First-principles data

Crystal; Space group; System; Method; Remark; Result; lab value
α-silver gallium oxide; No. 166; biaxially strained by +2.25% in the (0001) plane; MVS; -; mean electron mass 0.36 electron masses; -
Al4AsBP4; No. 160; -; PET-OMat-S (machine-learned potential); -; "shear modulus (Hill average) 46.26 GPa; Young's modulus (Hill average) 117.4 GPa; elastic constant C11 143.2 GPa; elastic constant C12 52.71 GPa; elastic constant C13 46.58 GPa; elastic constant C33 189.2 GPa"; -
S4TiW; No. 187; -; PBEsol+DMFT; -; "largest lasting moment of a d shell in the paramagnet 0.099 μB; largest instantaneous moment of a d shell 1.473 μB; mass enhancement of the quasiparticles 1.076"; -
ordered Sr0.75Ca0.25Se; No. 221; [110], [001] shear strain component = +1.12%; HSE06@PBE; -; calculated smallest direct gap 3.064 eV; -
Hg2Pb3S4Se; No. 119; -; PET-OMat-S (machine-learned potential); -; energy of formation -0.28 eV per atom; -
AlGaNp; No. 191; P6/mmm site ordering, fraction of unlike pairs = 20%; LDA; -; "density of states within about 0.4 eV of the Fermi level 1.679 states/eV per atom; spin polarisation near the Fermi level 20.99 %; largest spin moment on one atom 3.397 μB"; -
Li3YAs2; P-3m1; -; HSE06; -; calculated band gap 0.64 eV; -
Y4BSeS2; Imma; Imma order with 62% unlike pairs; r2SCAN; -; energy of formation -1.77 eV per atom; -
TaV2Cr4Mo; Pmmm; -; HSE06; -; bulk modulus 248 GPa; -
chrome carbide; No. 127; biaxially strained by +0.5% in the (110) plane; PET-OMAD-S (machine-learned potential); -; volume 8.3 Å³ per atom; unstrained Cr3C2 (Pnma): volume 8.98 Å³/atom (diffraction)
MoTiSe4; Cmmm; -; LDA; -; calculated band gap 0.00 eV; -
MnPd4W; No. 123; -; r2SCAN; not the ground state; net moment 0.78 μB per atom; -
LiMnRu2; No. 225; -; MACE-MPA-0 (machine-learned potential); not the ground state; bulk modulus 159 GPa; -
Ba4Ni; No. 43; -; PET-OMat-S (machine-learned potential); -; lowest optical phonon at the zone centre (negative if imaginary) 30.34 cm⁻¹; -
Bi2Cs2Lu2S; No. 139; -; SCAN+rVV10; doubtful: it includes the strain energy of another functional's geometry; energy of formation -1.14 eV per atom; -
CuGaSe4Sn; No. 82; -; r2SCAN; -; volume 25.2 Å³ per atom; -
cuprous oxide; No. 74; biaxially strained by +1% in the (010) plane; PBEsol; -; volume 12.7 Å³ per atom; unstrained Cu2O (Pn-3m): volume 12.96 Å³/atom (diffraction)
Nb2O10TaV; No. 8; P = 4 GPa; r2SCAN; doubtful; mean electron mass 0.68 electron masses; -
magnesium orthogermanate; No. 122; biaxially strained by -1.5% in the (001) plane; optB88-vdW; -; calculated band gap 3.37 eV; Mg2GeO4 (spinel, Fd-3m): optical gap 5.1 eV (film, spectroscopic ellipsometry)
AlIn2O6Ti; No. 146; biaxially strained by +2% in the (0001) plane; PBEsol+DMFT; -; "largest lasting moment of a d shell in the paramagnet 0.949 μB; largest instantaneous moment of a d shell 1.336 μB"; -
RuNi2Cu3; Pm; +2% biaxial strain in the (010) plane; r2SCAN; -; "density of states within about 0.2 eV of the Fermi level 1.058 states/eV per atom; energy relative to the unstrained cell 10.71 meV/atom; mean in-plane stress, positive in tension 7.146 GPa"; -
In2Mg5Pd; No. 139; -; r2SCAN; doubtful; density of states within about 0.2 eV of the Fermi level 0.307 states/eV per atom; -
Al3BN4; R3m; -; HSE06; -; calculated band gap 4.27 eV; -
Al2As5BGa2; No. 160; -1.2% uniaxial deformation along [0001]; GFN1-xTB (tight binding); -; volume 20.7 Å³ per atom; -